1. GaAlNSb (Pmm2): GGA-PBEsol average volume per atom 18 Å^3/atom
2. CaAlGe (P6̄m2): GGA-PBEsol average volume per atom 22 Å^3/atom
3. WSi₂ (P6/mmm): GGA-PBE average volume per atom 14 Å^3/atom; vs experiment: WSi2 (I4/mmm): volume 13.48 Å³/atom (diffraction)
4. CoNi₂Si (Fm3̄m): GGA-PBEsol average volume per atom 10 Å^3/atom
5. LiCoF₄ (P2₁/c), -1% strain applied along the [100] axis: MACE-MPA-0 (machine-learned potential) (remark: not the ground state) average volume per atom 12 Å^3/atom; vs experiment: unstrained LiCoF4 (P21/c): volume 10.61 Å³/atom (diffraction)
6. SnSi₅ (P3m1): PET-MAD-S 1.6 (machine-learned potential) average volume per atom 22 Å^3/atom
7. SnMgS₂ (P4mm), at a pressure of 1 GPa: LDA average volume per atom 22 Å^3/atom
8. Ni4GeSi3 (P21), -3% biaxial strain in the (001) plane: GFN1-xTB (tight binding) (remark: doubtful: it relaxed to a cell whose proportions differ from the given one's by over 8%) average volume per atom 14 Å^3/atom
9. GaP (P63/mmc): r2SCAN+rVV10 average volume per atom 24 Å^3/atom; vs experiment: GaP (F-43m): volume 20.24 Å³/atom (diffraction)
10. tetragonal perovskite BaTiO₃: GGA-PBEsol average volume per atom 13 Å^3/atom; vs experiment: volume 12.85 Å³/atom (diffraction)
11. CdSiN₂ (R3m): GGA-PBEsol average volume per atom 12 Å^3/atom
12. ZnGeN₂ (P2₁/c): LDA average volume per atom 12 Å^3/atom; vs experiment: ZnGeN2 (Pna21): volume 11.40 Å³/atom (diffraction)
13. Ta₂Nb₃As₅ (C2/m), at a pressure of 9 GPa: r²SCAN average volume per atom 18 Å^3/atom
14. C₃Si₅ (Cm): PET-MAD-S 1.6 (machine-learned potential) average volume per atom 12 Å^3/atom
15. YScSi2O7 (C2), -1% uniaxial strain along [100]: GGA-PBEsol average volume per atom 12 Å^3/atom
16. Hf₄CN₃ (Cmmm): MACE-MPA-0 (machine-learned potential) average volume per atom 12 Å^3/atom
17. LiFeNO₄ (Pnma): MACE-MPA-0 (machine-learned potential) (remark: not the ground state) average volume per atom 10 Å^3/atom
18. Ca₂PbHf₃O₉ (P4/mmm): GGA-PBE average volume per atom 14 Å^3/atom
19. Pt2NiAg2Cu7 (Pmmm), at 12 GPa: EAM (force field) average volume per atom 12 Å^3/atom
20. NaCl-type GdBi, (111) in-plane biaxial strain of +1.6%: PET-OMat-S (machine-learned potential) average volume per atom 33 Å^3/atom
21. Sc2InGaO6 (P-3m1): GGA-PBE average volume per atom 13 Å^3/atom
22. Mg₂ZnO₃ (P3̄m1), -1% strain applied along the [0001] axis: r²SCAN average volume per atom 9 Å^3/atom
23. W₃GeSi₅ (Fmm2), at a pressure of 5 GPa: SevenNet-0 (machine-learned potential) average volume per atom 14 Å^3/atom
24. CuSn₅O₆ (P4mm): LDA average volume per atom 16 Å^3/atom